Calculated properties

HSE06@PBE run on WTe2, isolated sheet, -1.5% uniaxial strain along the shortest lattice vector (remark: doubtful: the step to a band edge, which was taken from another method's bands, may not hold here) finished: calculated VBM–CBM gap = 1.68 eV
SevenNet-l3i5 (machine-learned potential) run on Li2HOI (Pnma) finished: heat of formation = -1.48 eV/atom
PET-OMat-S (machine-learned potential) run on AlB2N2P (Cm) (remark: without LO-TO splitting) finished: maximum zone-center phonon frequency (no LO-TO splitting) = 1389 cm^-1
MACE-MPA-0 (machine-learned potential) run on Ga2SeS, isolated sheet finished: average two-dimensional elastic modulus E2D = 66.88 N/m
PBEsol run on WS3 (P4/ncc), under 3 GPa pressure finished: unit-cell edge length a = 5.854 angstrom, lattice constant c = 9.686 angstrom, mass density = 5.603 g/cc, average nearest-neighbor distance ⟨dNN⟩ = 2.174 angstrom, smallest first-neighbour distance of sulfur = 2.135 angstrom, d_max from S to its first coordination shell = 2.324 angstrom
PET-MAD-S 1.6 (machine-learned potential) run on NiSi (Pmmn) finished: volume per atom = 11.3 Å³ per atom; vs observed: NiSi (Pnma): volume = 12.09 Å³/atom (diffraction)
MACE-MPA-0 (machine-learned potential) run on Ba2RuNbO6 (Fm-3m) finished: lowest optical phonon frequency at Γ (imaginary shown as negative) = 114.4 cm^-1
TPSS run on Hf3ZrN2 (Amm2) finished: DOS within ~0.2 eV of EF = 0.424 states/eV per atom
MACE-MPA-0 (machine-learned potential) run on Hg2Zn5S6Se (R3m), biaxially strained by -1.5% in the (0001) plane finished: energy relative to the unstrained structure = 3.417 meV atom⁻¹, avg. in-plane stress (+ = tension) = -1.659 GPa
PBE run on NbN (Fm-3m) (remark: without LO-TO splitting) finished: maximum zone-center phonon frequency (no LO-TO splitting) = 355 cm^-1
PBE run on Zn2SSe (P-4m2), biaxially strained by +1.5% in the (110) plane finished: calculated smallest valence-to-conduction band gap at the same k-point = 1.355 eV
PBE run on NiCu2Zn (P4/mmm), under 8 GPa pressure finished: unit-cell edge length a = 3.547 angstrom, lattice constant c = 3.647 angstrom, mass density = 9.090 g/cc, average nearest-neighbor distance ⟨dNN⟩ = 2.508 angstrom, smallest first-neighbour distance of nickel = 2.508 angstrom, d_max from Ni to its first coordination shell = 2.544 angstrom; vs observed: NiCu2Zn (P4/mmm) at ambient pressure: a = 3.635, c = 3.635 Å (diffraction)
PBEsol run on LaYPt4Ge4 (P4mm) finished: mass density = 11.59 g/cc, average nearest-neighbor distance ⟨dNN⟩ = 2.628 angstrom, unit-cell edge length a = 4.321 angstrom, lattice constant c = 9.969 angstrom, average distance from the Ge site to its first coordination shell = 2.501 angstrom
GFN1-xTB (tight binding) run on 21R-SiC, +0.75% [1-100] uniaxial strain (remark: doubtful) finished: me* = 0.57 m_0; vs observed: unstrained SiC (α, wurtzite, P63mc): electron mass = 0.6 m_e
PET-OMat-S (machine-learned potential) run on InGa2N2Sb (I-4m2) finished: compression modulus = 82 GPa
WC run on L21 MnRh2Ti finished: magnetic moment per atom = 1.20 μB per atom